## ScPb2TaO6 (#123), P4/mmm before relaxation
SevenNet-l3i5 (machine-learned potential) results
remark: without LO-TO splitting
highest zone-center phonon frequency: 728 cm⁻¹
measured: ScPb2TaO6 (Fm-3m): highest zone-centre phonon = 823 cm⁻¹ (single crystal, Raman scattering)

## In2AlN2P (#6)
PET-OMat-S (machine-learned potential) results
remark: without LO-TO splitting
highest zone-center phonon frequency: 602 cm⁻¹

## Cd3ZnSe4 (Pm), at 2 GPa
GGA-PBEsol results
remark: without LO-TO splitting
highest zone-center phonon frequency: 222 cm⁻¹

## BN (#42), +1.5% (010) biaxial strain
GFN1-xTB (tight binding) results
remark: without LO-TO splitting
highest zone-center phonon frequency: 1168 cm⁻¹
measured: unstrained BN (hexagonal, AA' stacking, P63/mmc): highest zone-centre phonon = 1367 cm⁻¹ (infrared spectroscopy)

## tetradymite-type Sb2SeTe2 (R-3m), +2.25% shear strain between [11-20] and [0001]
SevenNet-l3i5+D3(BJ) (machine-learned potential) results
remark: without LO-TO splitting
highest zone-center phonon frequency: 186 cm⁻¹
measured: unstrained Sb2SeTe2 (rhombohedral tetradymite-type, R-3m): highest zone-centre phonon = 168 cm⁻¹ (300 K, polarised micro-Raman)

## 2H-GaAs, uniaxial [0001] strain of +1.5%
PW91 results
remark: without LO-TO splitting
highest zone-center phonon frequency: 252 cm⁻¹
measured: GaAs (P63mc): highest zone-centre phonon = 267 cm⁻¹ (nanostructure, Raman scattering at room temperature)

## hcp Ni (P63/mmc), +3% biaxial strain in the (0001) plane, other dimensions held
GGA-PBEsol results
remark: without LO-TO splitting
highest zone-center phonon frequency: 277 cm⁻¹

## W2MnSi (Fm-3m)
MACE-MPA-0 (machine-learned potential) results
remark: not the ground state; without LO-TO splitting
highest zone-center phonon frequency: 277 cm⁻¹

## SrWO3 (#221), lattice parameters set to BaWO3 values
GGA-PBEsol results
remark: without LO-TO splitting
highest zone-center phonon frequency: 613 cm⁻¹

## zinc-blende AlAs (F-43m), -3% biaxial strain in the (001) plane, other dimensions held
LAK results
remark: without LO-TO splitting
highest zone-center phonon frequency: 391 cm⁻¹
measured: unstrained AlAs (zinc blende, F-43m): highest zone-centre phonon = 363 cm⁻¹ (Raman)

## Y2ScInN4 (#139)
SevenNet-l3i5 (machine-learned potential) results
remark: without LO-TO splitting
highest zone-center phonon frequency: 501 cm⁻¹

## Si (#12), (001) plane strained biaxially by +1.6%, remaining dimensions unchanged
GGA-PBE results
remark: without LO-TO splitting
highest zone-center phonon frequency: 512 cm⁻¹
measured: unstrained Si (diamond, Fd-3m): highest zone-centre phonon = 519.5 cm⁻¹ (Raman)